Computed values

DFT-PBEsol predicts that tetragonal LaC<sub>2</sub> (uniaxial [001] strain of +0.8%) has a lattice constant a of 3.885 Å, a lattice constant c of 6.581 Å, a density of 5.447 g/cm3, a nearest-neighbor distance averaged over all atoms of 1.745 Å, a minimum distance from C to its nearest neighbors of 1.297 Å and a longest C bond length in the first coordination shell of 1.297 Å. In the lab, unstrained LaC2 (CaC2 type, I4/mmm) shows a density of 5.29 g/cm³. In the lab, unstrained LaC2 (I4/mmm) shows a = 3.934, c = 6.572 Å (diffraction).
PBE+D3(BJ) predicts that ZrPtSe<sub>4</sub> [P-3m1, trigonal] (+1.6% isotropic strain within the (0001) plane) has a lattice constant a of 3.789 Å, a lattice constant c of 10.95 Å, a density of 7.342 g/cm3, a nearest-neighbor distance averaged over all atoms of 2.614 Å, a minimum distance from Pt to its nearest neighbors of 2.528 Å and a longest Pt bond length in the first coordination shell of 2.528 Å.
hybrid DFT (HSE06) gives Pb2SSe [P4/nmm] a calculated band-gap energy of 0.73 eV. As measured, PbS0.5Se0.5 (alloy, Fm-3m) has a band gap of 0.33 eV (300 K).
PW91 gives PdHg<sub>7</sub> [Pmm2, orthorhombic] a mean density of states in a window of roughly ±0.2 eV centred on E<sub>F</sub> of 0.324 states/eV per atom.
r2SCANh gives SnGe2Si2 [R3m] (at 2 GPa) a calculated direct gap E<sub>g</sub>,dir of 0.617 eV.
PET-OMat-S (machine-learned potential) predicts that Ba2InTaO6 [P4/mmm] has an average volume per atom of 14.9 A^3/atom.
DFT (r2SCAN) predicts that ZrVS<sub>4</sub> [P-6m2, hexagonal] (+1% isotropic strain within the (0001) plane) has a magnetic moment of 0.17 μB/atom.
DFT-PBEsol gives Cu3PS4 [Pmn21] a heat of formation of -0.33 eV/atom.